Computed values

PdAu$_4$In [C2/m] / GGA-PBEsol / elastic Debye temperature θ$_D$ 180.9 K
Mo$_5$B$_2$As [I4/mcm] / GGA-PBEsol / elastic Debye temperature θ$_D$ 499.4 K
Ba$_4$SbTe$_2$Cl [I4/mmm] / GGA-PBEsol / elastic Debye temperature θ$_D$ 176.7 K
SrPt$_2$InSb [P2$_1$/m] / GGA-PBEsol / elastic Debye temperature θ$_D$ 164.8 K
HfPtPdCu [I$\bar{4}$m2] / GGA-PBEsol / elastic Debye temperature θ$_D$ 310.4 K
K$_4$AuCuAs$_2$ [C2/m] / GGA-PBEsol / elastic Debye temperature θ$_D$ 181.2 K
LaAu2ZnGa [F222] / GGA-PBEsol / elastic Debye temperature θ$_D$ 140.4 K
RhAgTe$_4$ [P2/m] / GGA-PBEsol / elastic Debye temperature θ$_D$ 204.0 K
TiCoNi$_2$Al$_2$ [Cmmm] / GGA-PBEsol / elastic Debye temperature θ$_D$ 496.0 K
CoCuInBi [Pmc21] / GGA-PBEsol / elastic Debye temperature θ$_D$ 206.4 K
BaCuCrTe$_3$ [P2$_1$/m] / GGA-PBEsol / elastic Debye temperature θ$_D$ 198.8 K
Pd$_3$Au$_4$ [Immm] / GGA-PBEsol / elastic Debye temperature θ$_D$ 227.4 K
Ba$_2$Pd$_2$Se$_3$S [Pm] / r²SCAN / elastic Debye temperature θ$_D$ 192.8 K
TiSi$_2$ [P2$_1$/m] / HSE06 / elastic Debye temperature θ$_D$ 729.2 K [experimental value: TiSi2 (Fddd): Debye temperature 662 K (single crystal, calorimetric, T^3 term of the specific heat)]
Ca$_2$PoTe [P4/mmm] / PET-MAD-S 1.6 (machine-learned potential) / elastic Debye temperature θ$_D$ 229.3 K
Mg$_2$Ag$_4$SnGeSe$_8$ [C2] / PET-MAD-S 1.6 (machine-learned potential) / elastic Debye temperature θ$_D$ 172.8 K
Y4SnSbS2 [P2/m] / PET-OMat-S (machine-learned potential) / elastic Debye temperature θ$_D$ 290.1 K
LiLuTe$_2$ [P$\bar{3}$m1] / GGA-PBEsol / elastic Debye temperature θ$_D$ 215.1 K
InAl$_4$As$_3$Sb$_2$ [Cm] / PET-OMat-S+D3(BJ) (machine-learned potential) / elastic Debye temperature θ$_D$ 297.7 K
Ag$_6$Al [C2/m] / GGA-PBEsol / elastic Debye temperature θ$_D$ 235.2 K
SrPtO3 [R-3] / GGA-PBEsol / elastic Debye temperature θ$_D$ 297.9 K
Ca$_4$AsP$_7$ [Cm] / MACE-MPA-0 (machine-learned potential) / elastic Debye temperature θ$_D$ 361.0 K
Hg$_3$CdTe$_4$ [Pc] / PET-MAD-S 1.6+D3(BJ) (machine-learned potential) / elastic Debye temperature θ$_D$ 117.0 K
Th$_2$NAsO [P2/m] / GGA-PBEsol / elastic Debye temperature θ$_D$ 338.8 K
Mo3Co5 [Cmmm] / r²SCAN / elastic Debye temperature θ$_D$ 508.4 K
NiO$_2$F [C222$_1$] / GGA-PBEsol / elastic Debye temperature θ$_D$ 479.8 K
PdSnTeSe$_3$ [P2$_1$] / PET-MAD-S 1.6 (machine-learned potential) / elastic Debye temperature θ$_D$ 147.8 K
In$_2$Se$_5$ [I4/m] / GGA-PBEsol / elastic Debye temperature θ$_D$ 190.1 K
Ga5P4Sb [Cm] / SevenNet-0 (machine-learned potential) / elastic Debye temperature θ$_D$ 294.8 K
Zr3Ga3Al [C2/m] / GGA-PBEsol / elastic Debye temperature θ$_D$ 421.1 K
Y2NiPdAs2 [Pmc21] / SevenNet-l3i5 (machine-learned potential) / elastic Debye temperature θ$_D$ 278.1 K
Cd2Ge2PAs3 [C2] / PET-MAD-S 1.6+D3(BJ) (machine-learned potential) / elastic Debye temperature θ$_D$ 271.8 K